Calculated properties

CoC₄N₆ [P4₂/mnm, no. 136] by HSEsol => net magnetic moment 0.27 μB per atom
Mn₂Fe₃Pd intermetallic [C2/m, no. 12] by PBEsol+DMFT => largest lasting moment of a d shell in the paramagnet 1.451 μB, largest instantaneous moment of a d shell 2.532 μB, mass enhancement of the quasiparticles 2.829
barium indium phosphide BaIn₂P₂ [C2/m, no. 12] by r2SCAN0 => theoretical band gap 1.46 eV
tantalum oxide Ta₂O₅ [Cmmm, no. 65], S_O center (site 3 of 3), 1 out of 30 by PBEsol0+SOC => theoretical widest gap near the Fermi level 3.406 eV, theoretical gap between filled and empty levels 3.406 eV [measured: undoped Ta2O5 (Amm2): band gap 4.0 eV (powder, diffuse reflectance)]
strontium palladium phosphide SrPdP [I4₁md, no. 109], B_P center, 1 out of 10 by PBEsol => density of states within about 0.4 eV of the Fermi level 0.430 states/eV per atom
LuAuAl intermetallic [P31m, no. 157], Hf_Lu center, 1 out of 9 by r2SCAN => density of states within about 0.4 eV of the Fermi level 0.430 states/eV per atom
scandium bismuth oxide Sc₂BiO [P4/nmm, no. 129], Oᵢ⁰ center, 32 atoms per supercell by r2SCAN+D3(BJ)-ATM => density of states within about 0.4 eV of the Fermi level 0.380 states/eV per atom
Nb4InC2P [P-6m2] by SevenNet-0 (machine-learned potential) => lowest optical phonon at the zone centre (negative if imaginary) 55.53 cm⁻¹
Pb₂AsI [R3m, no. 160], P_As center, 1 out of 7 by PBEsol => density of states within about 0.4 eV of the Fermi level 0.114 states/eV per atom
Pb4S2SeTe [R-3m] by HSE12 (remark: doubtful) => mean electron effective mass 0.16 electron masses
Ti₃FeRh₂ intermetallic [P4/mmm, no. 123], (110) face, film 6.2 angstroms in thickness by r2SCAN => mean distance to the nearest neighbour 2.529 Å, distance between the film's outermost nuclei 4.333 Å, shortest distance between two atoms 2.389 Å
Na₂AgSbCl₆ [R3, no. 146], Mg_Ag center, 1 out of 4 by BEEF-vdW => net spin moment of the cell 0.998 μB, largest spin moment on one atom 0.121 μB
PbBi₂TeSe₃ [P2/m, no. 10] by GFN1-xTB (tight binding) => shear modulus (Hill average) 22.43 GPa, Young's modulus (Hill average) 59.75 GPa, highest zone-centre vibration of the computed cell 216.3 cm⁻¹, energy of mixing from PbBi2Te4 and PbBi2Se4 in the R-3m structure -0.588 meV/atom, Poisson's ratio (Hill average) 0.332, longitudinal speed of sound in a polycrystal 3.196 km/s
Eu₅Pd₂ intermetallic [C2/c, no. 15] by r2SCAN => density of states within about 0.4 eV of the Fermi level 2.718 states/eV per atom, spin polarisation near the Fermi level 82.43 %, largest spin moment on one atom 6.985 μB
B-type Lu₂O₃, Liᵢ⁰ center, 30 atoms per supercell by HSE06 => theoretical widest gap near the Fermi level 5.264 eV, theoretical gap between filled and empty levels 0.000 eV [measured: undoped Lu2O3 (Ia-3): band gap 5.5 eV]
15R-SiC, Re_Si center (site 4 of 5), 1 out of 35 by r2SCAN => net spin moment of the cell 1 μB, largest spin moment on one atom 0.526 μB
Fe₃Co₂Ni₇ intermetallic [C2, no. 5], (001) face, film 12.1 angstroms in thickness by PBEsol => surface energy 2.52 J/m²
Ge3Bi2S6 [Cm], As substituting for S (site 3 of 6), 1 in 18 by GAM => density of states within about 0.4 eV of the Fermi level 0.167 states/eV per atom
Ta₁₂Cr intermetallic [R-3m, no. 166], (10-11) face, film 13.8 angstroms in thickness by PBEsol => surface energy 2.65 J/m²
TiNbSi₂As₂ [P4mm, no. 99], Mo_Ti center, 1 out of 4 by HSE06 => substitution energy 0.80 eV
Pd₃RhNi₄As₂P₂ [I4mm, no. 107] by PBEsol => bulk modulus 192 GPa
Y₂Sc₆AlGaN₁₀ [C2, no. 5] by HSE06 => formation energy -1.69 eV per atom
Nb₂CN (11-20) [P3m1, no. 156], film 6.2 angstroms in thickness by r2SCAN+SOC (remark: doubtful: it includes the strain energy of another functional's geometry) => surface energy 2.65 J/m²
TiPo (11-20) [P6₃/mmc, no. 194], film 3.7 angstroms in thickness by TM => work function 3.75 eV